First-principles data

* CuInO<sub>2</sub> [Cmc2<sub>1</sub>, no. 36], at p = 2.5 GPa: GGA-PBE volume per atom 13.7 Å³/atom [lab value: CuInO2 (R-3m) at ambient pressure: volume 13.60 Å³/atom (diffraction)]
* CuInSe<sub>2</sub> [R3m, no. 160]: GGA-PBE volume per atom 25.4 Å³/atom [lab value: CuInSe2 (I-42d): volume 24.26 Å³/atom (diffraction)]